Computed values

We ran r2SCAN on α-lithium aluminate (#166) (remark: without LO-TO splitting) and found that its highest optical phonon frequency at Γ is 734 cm^-1.
When SnTa$_2$MoSe$_3$S$_3$ (#2) is calculated with r2SCAN (remark: without LO-TO splitting), the highest optical phonon frequency at Γ is 383 cm^-1.
When Ga$_4$Al$_6$BiSb$_7$As$_2$ (#1) is calculated with r²SCANh (remark: without LO-TO splitting), the highest optical phonon frequency at Γ is 348 cm^-1.
When Ta$_2$O$_5$ (tantalum pentoxide) (#5) is calculated with r²SCANh (remark: without LO-TO splitting), the highest optical phonon frequency at Γ is 792 cm^-1.
We ran r2SCAN on TlPb$_2$InSe$_4$ (#12) (remark: without LO-TO splitting) and found that its highest optical phonon frequency at Γ is 160 cm^-1.
We ran HSE06 on B1 cadmium sulfide (remark: without LO-TO splitting) and found that its highest optical phonon frequency at Γ is 127 cm^-1. Measurements on CdS (F-43m) find a highest zone-centre phonon of 246 cm⁻¹ (film, 4.1 nm, 100 K, in situ resonant Raman).
We ran HSE06 on Cs$_2$Tl$_8$LuAl$_9$Ge$_{10}$O$_{40}$ (#81) (remark: without LO-TO splitting) and found that its highest optical phonon frequency at Γ is 979 cm^-1.
When CdVO$_3$ (#62) is calculated with r²SCAN+U (remark: without LO-TO splitting), the highest optical phonon frequency at Γ is 896 cm^-1.
We ran HSE06 on ordered Zr$_{0.75}$Ti$_{0.25}$NbO$_3$N (#8) (remark: without LO-TO splitting) and found that its highest optical phonon frequency at Γ is 918 cm^-1.
When Bi2Ge2O7 (Fd-3m) is calculated with HSE06 (remark: without LO-TO splitting), the highest optical phonon frequency at Γ is 706 cm^-1.
We ran r²SCANh on LaTaO4 (Pbca) (remark: without LO-TO splitting) and found that its highest optical phonon frequency at Γ is 928 cm^-1. Experimentally, LaTaO4 (P21/c) has a highest zone-centre phonon of 832 cm⁻¹ (polycrystal, 97.5% dense, infrared reflectivity fit).
When V$_2$Mo$_2$O$_{11}$ (#44) is calculated with r²SCAN+rVV10 (remark: without LO-TO splitting), the highest optical phonon frequency at Γ is 1038 cm^-1.
We ran r2SCAN on BaSrZn2O4 (Amm2) (remark: without LO-TO splitting) and found that its highest optical phonon frequency at Γ is 652 cm^-1.
We ran r²SCAN+rVV10 on Hg$_8$Mo$_3$O$_{13}$ (#13) (remark: without LO-TO splitting) and found that its highest optical phonon frequency at Γ is 931 cm^-1.
We ran r²SCAN+rVV10 on InGeSiP (Pmn21) (remark: without LO-TO splitting) and found that its highest optical phonon frequency at Γ is 466 cm^-1.
When SrO$_2$ (strontium peroxide) (#139) is calculated with PBE0 (remark: without LO-TO splitting), the highest optical phonon frequency at Γ is 978 cm^-1. In experiments on SrO2 (I4/mmm), the highest zone-centre phonon is 865 cm⁻¹ (powder, Raman).
When Na$_{12}$Sr$_2$Ca(CN$_2$)$_9$ (#164) is calculated with r2SCAN (remark: without LO-TO splitting), the highest optical phonon frequency at Γ is 2144 cm^-1.
We ran HSE06 on Ba3(AsO4)2 (R-3m) (remark: without LO-TO splitting) and found that its highest optical phonon frequency at Γ is 858 cm^-1.
We ran HSE06 on Ti$_5$WO$_{13}$ (#14) (remark: without LO-TO splitting) and found that its highest optical phonon frequency at Γ is 994 cm^-1.
We ran r2SCAN on Li$_2$CN$_2$ (lithium cyanamide) (#139) (remark: without LO-TO splitting) and found that its highest optical phonon frequency at Γ is 2058 cm^-1. In experiments on it, the highest zone-centre phonon is 2035 cm⁻¹ (powder, diffuse-reflectance FTIR).
We ran r²SCANh on SrZrSeS2 (Pnma) (remark: without LO-TO splitting) and found that its highest optical phonon frequency at Γ is 391 cm^-1.
We ran r2SCAN on LiYMgWN4 (I-4) (remark: without LO-TO splitting) and found that its highest optical phonon frequency at Γ is 898 cm^-1.
When Sc$_2$Sn$_3$Te$_6$ (#12) is calculated with r²SCAN+rVV10 (remark: without LO-TO splitting), the highest optical phonon frequency at Γ is 209 cm^-1.
When Ag2Hg3Ga2S2Cl6 (P-1) is calculated with HSEsol (remark: without LO-TO splitting), the highest optical phonon frequency at Γ is 386 cm^-1.